compound & space group & case & functional & result & experimental value \\
\hline
B19 TiAu martensite & - & (100) plane strained biaxially by -3% & r2SCAN & total magnetic moment per atom 0.54 μ_B/atom & - \\
CuBS2 & I-42d & - & PBEsol & computed band-gap energy 1.62 eV & optical gap = 3.61 eV (at an unstated temperature, by diffuse reflectance, on a powder) \\